SrB2C2 in I4/mcm by GAM -> atomic volume 12.0 Å³/atom
AgAsSe in Pnma by r2SCAN -> atomic volume 25.6 Å³/atom
PbZr2SrBa2O9 in P-3m1 by SCAN -> atomic volume 14.9 Å³/atom
Mg4Ag5Bi in P4/mmm by PET-OMat-S (machine-learned potential) -> atomic volume 19.9 Å³/atom
Tl3Ag2NaS6 in C2/m by PBEsol -> atomic volume 20.5 Å³/atom
NiTlO3 in Pnma by PBEsol (remark: doubtful) -> atomic volume 10.5 Å³/atom; vs measured: NiTlO3 (P21/c): volume 10.66 Å³/atom (diffraction)
Al4GaIn5P6Sb4 in Cm by PET-OMat-S (machine-learned potential) -> atomic volume 27.2 Å³/atom
Sn2Rh3Sc2 in Cm by PET-OMat-S (machine-learned potential) -> atomic volume 18.6 Å³/atom
Cd3HgTe4 in Cm by r2SCAN -> atomic volume 35.3 Å³/atom
Sn2Zn2Ca in Fmmm by r2SCAN -> atomic volume 23.3 Å³/atom
InGaMn in Amm2 by r2SCAN (remark: doubtful) -> atomic volume 19.7 Å³/atom
Zr3HfCl8 in Cm by rVV10 -> atomic volume 21.9 Å³/atom